Computed values

* CaHfSi2O7 (space group C2): r2SCAN mean atomic volume 12 Å^3/atom
* NiBe2O3 (space group P4_2/mmc): r2SCAN mean atomic volume 8 Å^3/atom
* Mn4NiN5 (space group R-3m): r2SCAN mean atomic volume 9 Å^3/atom
* BaSbAs (space group P21/m): r²SCAN+rVV10 mean atomic volume 32 Å^3/atom
* NbTlS3 (space group Pnma): r²SCAN+rVV10 mean atomic volume 23 Å^3/atom
* KAuO2 (space group Cmce): r2SCAN mean atomic volume 16 Å^3/atom [measured: KAuO2 (Pmmm): volume = 15.75 Å³/atom (diffraction)]
* TiCuGd2O6 (space group P2_1/c): r²SCAN+U mean atomic volume 12 Å^3/atom
* rock-salt CaO (space group Fm-3m): PBE0 mean atomic volume 14 Å^3/atom [measured: volume = 13.91 Å³/atom (diffraction)]
* Sn17Hg2 (space group Fd-3m): r²SCAN+rVV10 mean atomic volume 36 Å^3/atom
* Ba4SbN4 (space group C2): r²SCAN+rVV10 mean atomic volume 26 Å^3/atom
* AlIrTaLi (space group F-43m): HSE06 mean atomic volume 14 Å^3/atom
* PdNiS3 (space group P-1): r²SCAN+rVV10 mean atomic volume 19 Å^3/atom
* K2Cu3Se2Br (space group R-3m): r²SCAN+rVV10 mean atomic volume 27 Å^3/atom
* Cu2GeSiHI3 (space group P3m1): HSE06+D3 mean atomic volume 24 Å^3/atom
* B2 BePd (space group Pm-3m): r2SCAN mean atomic volume 11 Å^3/atom [measured: volume = 11.13 Å³/atom (diffraction)]
* Ti4Sc7N12 (space group C2/m): r2SCAN mean atomic volume 11 Å^3/atom